rev-vdW-DF2 predicts that GeBiSbSe4 (Pm) (Pm order with 56% unlike pairs) has a formation energy of -0.29 eV/atom. HSE06 predicts that Sn5Si3 (P-4m2, #115) (remark: doubtful: it includes the strain energy of another functional's geometry) has a formation energy of 0.16 eV/atom. HSE06 predicts that AcLaTl2Te3Se (C2/m, #12) (ε_biax = -0.5% in the (001) plane) has a longest distance from Te to its first shell of neighbours of 3.500 Å and a strain normal to the (001) plane of 0.455 %. PBEsol gives Cu3Ni3C2 (R32, #155) a density of states within about 0.2 eV of the Fermi level of 0.416 states/eV per atom. MACE-MPA-0 (machine-learned potential) predicts that MnAu5 (Cmmm, #65) (remark: without LO-TO splitting) has a highest zone-center phonon of 149 cm-1. r²SCAN predicts that MoPtAu (Cmmm, #65) has a theoretical band gap of 0.00 eV. HSE06 predicts that InPb2 (I4/mmm, #139) has a formation energy of 0.00 eV/atom. PBEsol gives Y6CuAuAl4 (I4/mmm, #139) a volume of 22.4 Å³/atom. LDA predicts that V4RhPt (F-43m, #216) (ε_biax = +2.4% in the (001) plane) has a density of states within about 0.2 eV of the Fermi level of 0.960 states/eV per atom. HSE06 gives Fe2P2O7 (C2/m, #12) (uniaxial strain ε = +0.5% along [010]) a longest distance from O to its first shell of neighbours of 1.557 Å and a mean transverse strain of -0.111 %. r²SCAN gives Mg4PdCu2 (R-3m) a volume of 17.2 Å³/atom. PBEsol gives L12 FePd3 (Pm-3m) (at 7.5 GPa) a magnetic moment of 1.07 μB/atom. In experiments on FePd3 (Cu3Au type, Pm-3m) at ambient pressure, the saturation moment per atom is 1 μB (approximate value). PBEsol gives Ti5Rh (C2/m, #12) (+3.38% shear deformation between [001] and [010]) a density of states within about 0.2 eV of the Fermi level of 1.425 states/eV per atom, an energy relative to the unstrained cell of 3.722 meV/atom and a shear stress of 2.256 GPa. LDA predicts that Ti2PBi (P63/mmc, #194) (remark: without LO-TO splitting) has a highest zone-center phonon of 428 cm-1. PET-OMat-S (machine-learned potential) predicts that Sc5AlGaN7 (R3m) has a lowest optical phonon at the zone centre (negative if imaginary) of 67.30 cm⁻¹. DSH predicts that C2N4O4S3 (C2/c) (at 4.5 GPa) has a theoretical smallest direct gap of 3.280 eV. HSE06 predicts that LaAsO3 (R3m, #160) has a volume of 20.4 Å³/atom. MACE-MPA-0 (machine-learned potential) gives Zr4NO (P-421m, #113) an energy relative to the I41md order of -9.754 meV/atom. rVV10 gives C18H10Cl2O2S2 (P-1, #2) (at 4 GPa) (remark: doubtful: the cell isn't fully relaxed) a volume of 9.4 Å³/atom. In the lab, C18H10Cl2O2S2 (P-1) at ambient pressure shows a volume of 11.20 Å³/atom (130 K, diffraction). WC gives Pd5AuBi (P4/mmm, #123) (remark: doubtful: it includes the strain energy of another functional's geometry) a formation energy of -0.11 eV/atom. optPBE-vdW predicts that AlNbO4 (P21212, #18) (ε_biax = +0.5% in the (100) plane) has a theoretical band gap of 2.26 eV. r²SCAN gives Ga6PAs5 (Cm, #8) (ε_biax = -2% in the (010) plane) a volume of 21.7 Å³/atom. TPSS predicts that Ca2Au4GaGe3 (P-4m2) (+1% uniaxial strain along [001]) has a density of states within about 0.2 eV of the Fermi level of 0.404 states/eV per atom. HSE06 gives MgCdZn2S4 (I-42m, #121) a theoretical smallest direct gap of 3.192 eV and a hole mass (harmonic mean over directions) of 0.476 m_e.